DFT results

1T-SnSe2 (P-3m1), -1% biaxial strain in the (0001) plane; HSE06@PBE; calculated lowest direct band-gap energy E_dir 1.734 eV [measured: unstrained SnSe2 (P-3m1): smallest direct gap 1.62 eV (optical measurement)]